Simulation summary

Q: What does DFT-PBEsol give for AgTa<sub>3</sub> (space group Pm-3m, No. 221)?
A: The atomic volume is 17.3 Å³/atom.

Task: estimate the r²SCAN+D3(BJ)-ATM result for ε-indium monoselenide.
Answer: atomic volume 29.7 Å³/atom

Task: estimate the PET-MAD-S 1.6 (machine-learned potential) result for Ta2Ru2IrCo3 (space group C2/m) (+1.5% biaxial strain in the (001) plane).
Answer: atomic volume 13.7 Å³/atom

Q: What does rev-vdW-DF2 give for W<sub>4</sub>Te<sub>7</sub>S (space group Cm, No. 8)?
A: The atomic volume is 24.6 Å³/atom.

Task: estimate the MACE-MPA-0 (machine-learned potential) result for rock-salt germanium selenide (at 0.5 GPa).
Answer: atomic volume 22.5 Å³/atom
Experiment gives GeSe (Pnma) at ambient pressure a volume of 22.57 Å³/atom (diffraction).

Task: estimate the DFT-PBEsol result for Ru2SiO (space group P-6m2).
Answer: atomic volume 11.7 Å³/atom

Task: estimate the SevenNet-l3i5+D3(BJ) (machine-learned potential) result for MgO (magnesium oxide) (space group P4<sub>2</sub>/mnm, No. 136).
Answer: atomic volume 12.4 Å³/atom
When MgO (Fm-3m) is measured, the volume is 9.34 Å³/atom (296 K, diffraction).

Q: What does EAM (force field) give for AuMg<sub>3</sub> (space group P6<sub>3</sub>/mmc, No. 194) (-1.6% biaxial strain in the (0001) plane)?
A: The atomic volume is 22.2 Å³/atom.
As measured, unstrained AuMg3 (P63/mmc) has a volume of 19.72 Å³/atom (diffraction).

Q: What does PET-MAD-S 1.6 (machine-learned potential) give for W3MoSi8 (space group C2/m) (-0.75% uniaxial strain along [100])?
A: The atomic volume is 13.3 Å³/atom.

Q: What does SevenNet-0 (machine-learned potential) give for CuAl<sub>2</sub> (space group P4/mmm, No. 123) (at 9 GPa)?
A: The atomic volume is 15.0 Å³/atom.
As measured, CuAl2 (I4/mcm) at ambient pressure has a volume of 14.96 Å³/atom (diffraction).

Q: What does SevenNet-l3i5 (machine-learned potential) give for SnSi<sub>4</sub>C<sub>5</sub> (space group R3m, No. 160) (-1% biaxial strain in the (0001) plane)?
A: The atomic volume is 11.4 Å³/atom.

Q: What does PET-OMat-S (machine-learned potential) give for stishovite (SiO2) (space group P42/mnm)?
A: The atomic volume is 8.0 Å³/atom.
In experiments on it, the volume is 7.77 Å³/atom (300 K, diffraction).

Task: estimate the DFT-PBE result for In<sub>3</sub>Mg (space group Pm-3m, No. 221).
Answer: atomic volume 25.4 Å³/atom

Task: estimate the PET-OMat-S (machine-learned potential) result for Hg<sub>2</sub>Cd<sub>3</sub>Se<sub>5</sub> (space group I-4m2, No. 119).
Answer: atomic volume 30.3 Å³/atom

Task: estimate the WC result for Sc<sub>2</sub>S<sub>2</sub>Se (space group I-4m2, No. 119) (at 6 GPa).
Answer: atomic volume 22.0 Å³/atom

Task: estimate the AM05 result for ZnMgO<sub>2</sub> (space group P3m1, No. 156) (-1.2% biaxial strain in the (0001) plane).
Answer: atomic volume 11.9 Å³/atom

Q: What does PET-OMat-S (machine-learned potential) give for V<sub>3</sub>ZrN<sub>4</sub> (space group Cmmm, No. 65) (remark: not the ground state)?
A: The atomic volume is 9.7 Å³/atom.

Task: estimate the DFT-r2SCAN result for Cd<sub>2</sub>SSe (space group P-4m2, No. 115) (+1.5% biaxial strain in the (001) plane).
Answer: atomic volume 27.4 Å³/atom

Task: estimate the DFT (LDA) result for C40 CrSi2 (space group P6222) (at 4.5 GPa).
Answer: atomic volume 11.2 Å³/atom
As measured, CrSi2 (P6422) at ambient pressure has a volume of 12.02 Å³/atom (diffraction).

Task: estimate the rev-vdW-DF2 result for HfZrO<sub>4</sub> (HZO) (space group P-4m2, No. 115) (-1.5% biaxial strain in the (001) plane).
Answer: atomic volume 10.9 Å³/atom

Q: What does PET-OMat-S (machine-learned potential) give for NbCo<sub>3</sub>Li<sub>2</sub>O<sub>8</sub> (space group P6<sub>3</sub>mc, No. 186) (-1.2% uniaxial strain along [11-20])?
A: The atomic volume is 9.6 Å³/atom.

Task: estimate the PET-OMat-S (machine-learned potential) result for AlGa<sub>2</sub>As<sub>3</sub> (space group Imm2, No. 44) (-0.8% uniaxial strain along [010]).
Answer: atomic volume 23.6 Å³/atom

Q: What does DFT-r2SCAN give for Zr<sub>3</sub>HfS<sub>8</sub> (space group Cmmm, No. 65)?
A: The atomic volume is 20.2 Å³/atom.

Task: estimate the DFT-r2SCAN result for In<sub>3</sub>Ag<sub>12</sub>Au (space group Pmmm, No. 47).
Answer: atomic volume 18.1 Å³/atom

Q: What does DFT (LDA) give for Ni<sub>2</sub>Pd<sub>3</sub>IrFe<sub>2</sub> (space group Pmmm, No. 47)?
A: The atomic volume is 12.5 Å³/atom.

Q: What does PET-MAD-S 1.6 (machine-learned potential) give for Al2PBi (space group R-3m) (+1.2% biaxial strain in the (0001) plane)?
A: The atomic volume is 20.9 Å³/atom.

Task: estimate the DFT-r2SCAN result for Ru<sub>2</sub>TaTi (space group P4/mmm, No. 123) (at 8 GPa).
Answer: atomic volume 14.6 Å³/atom

Q: What does DFT-PBEsol give for BiAuTe<sub>2</sub>O<sub>8</sub> (space group P2, No. 3) (remark: doubtful: the cell's symmetry or starting geometry may have kept it from a lower structure)?
A: The atomic volume is 15.1 Å³/atom.

Q: What does PBE+D3(BJ) give for VSnTe4 (space group P2/m)?
A: The atomic volume is 27.5 Å³/atom.

Task: estimate the DFT-PBE result for LuScO<sub>3</sub> (space group R-3c, No. 167).
Answer: atomic volume 13.4 Å³/atom

Q: What does SevenNet-l3i5 (machine-learned potential) give for CoFe<sub>3</sub> (space group Cmmm, No. 65)?
A: The atomic volume is 11.2 Å³/atom.

Q: What does DFT-PBE give for Ni<sub>3</sub>IrGe<sub>2</sub>Si<sub>2</sub> (space group Pm, No. 6) (+2% biaxial strain in the (001) plane)?
A: The atomic volume is 13.9 Å³/atom.